Q: What does PBEsol give for CdRh2O4 (space group Fd-3m)?
A: The hole mass (harmonic mean over directions) is 2.416 m_e.

Task: estimate the r2SCAN result for wurtzite H4NF (+0.5% (0001) biaxial strain).
Answer: volume 10.2 Å³/atom
In the lab, unstrained H4NF (P63mc) shows a volume of 10.17 Å³/atom (diffraction).

Task: estimate the PBEsol result for HfSn2SiO8 (space group Cmmm, #65) (+3% (001) biaxial strain).
Answer: volume 11.6 Å³/atom

Q: What does HSE06@PBE give for Na2BaMgP2O8 (space group P-3) (-1.5% biaxial strain in the (0001) plane)?
A: The computed smallest direct gap is 7.180 eV.

Task: estimate the AM05 result for Pd2Ni2GeSi3 (space group Pm, #6) (+3% (001) biaxial strain, out-of-plane dimension fixed).
Answer: density of states within about 0.2 eV of the Fermi level 0.310 states/eV per atom, energy relative to the unstrained cell 26.08 meV/atom and mean in-plane stress, positive in tension 9.611 GPa

Q: What does r2SCAN give for Ta2VC3 (space group P-3m1, #164)?
A: The volume is 10.5 Å³/atom.

Task: estimate the PBE result for Sc2AlGaSb4 (space group P4/mmm).
Answer: density of states within about 0.2 eV of the Fermi level 0.511 states/eV per atom

Task: estimate the PBE+D3(BJ) result for ordered MoSe1.75Te0.25 (space group Pm, #6) (+4.5% (001) biaxial strain, out-of-plane dimension fixed).
Answer: computed smallest direct gap 0.800 eV

Q: What does PBE give for YInN2 (space group P4/mmm) (-1% uniaxial strain along [110])?
A: The mean transverse strain is 0.265 %.

Q: What does MACE-MPA-0 (machine-learned potential) give for rock-salt lithium fluoride (under an applied pressure of 20 GPa)?
A: The volume is 7.0 Å³/atom.
In the lab, LiF (Fm-3m) at ambient pressure shows a volume of 8.17 Å³/atom (diffraction).

Task: estimate the PBEsol result for Hf2V3N5 (space group R-3m, #166) (+1.6% (0001) biaxial strain).
Answer: strain normal to the (0001) plane -1.522 %

Task: estimate the PBEsol+U result for HfZr2TiO8 (space group P2) (+0.75% shear strain between [010] and [001]) (remark: doubtful).
Answer: hole mass (harmonic mean over directions) 2.977 m_e

Task: estimate the PBE result for MoVN2 (space group P4/mmm, #123).
Answer: volume 9.5 Å³/atom

Task: estimate the PBEsol result for Mg6Zn2Te7Se (space group Imm2) (-1.5% biaxial strain in the (001) plane).
Answer: computed smallest direct gap 0.444 eV

Task: estimate the GLLB-SC result for KNaH2Te2 (space group Pm).
Answer: hole mass (harmonic mean over directions) 0.833 m_e

Q: What does PET-OMat-S (machine-learned potential) give for Cr3MnS4 (space group P2/m, #10) (remark: not the ground state)?
A: The volume is 15.0 Å³/atom.

Task: estimate the r2SCAN result for willemite-II silicon nitride.
Answer: energy of formation -1.18 eV/atom
In experiments on Si3N4 (P63), the formation enthalpy is -828 kJ/mol (powder, 298.15 K, fluorine combustion calorimetry).

Task: estimate the r2SCAN+D3(BJ) result for SiS2-type beryllium chloride (+2% (100) biaxial strain) (remark: doubtful).
Answer: lattice constant a 5.107 Å
Measurements on BeCl2 (Ibam) find a = 5.285, b = 9.807, c = 5.227 Å (diffraction, on the paper's own axes).

Q: What does LDA give for PbMgS2 (space group P3m1, #156)?
A: The volume is 27.0 Å³/atom.

Q: What does PBE give for YAlN2 (space group P-4m2, #115) (Pm ordering, 67% unlike pairs)?
A: The density is 4.205 g/cm³ and the mean distance to the nearest neighbour is 2.042 Å.

Task: estimate the PBEsol result for a 2D form of TiPt2S2Se4 (uniaxial Δa/a0 = +2% at fixed transverse dimensions, with a the shortest lattice vector).
Answer: hole mass (harmonic mean over directions) 0.416 m_e, energy relative to the unstrained cell 3.242 meV/atom and uniaxial stress, positive in tension 1.509 N/m

Q: What does PBE give for Si8C7Ge (space group P3m1, #156) (remark: doubtful: it includes the strain energy of another functional's geometry)?
A: The energy of formation is -0.11 eV/atom.

Task: estimate the PBE result for Li2ZnSnSe4 (space group I-4).
Answer: mean electron mass 0.25 m_e

Task: estimate the PBE+D3(BJ) result for Hf2ZrS6 (space group R-3) (+0.75% biaxial strain in the (0001) plane).
Answer: strain normal to the (0001) plane -0.297 %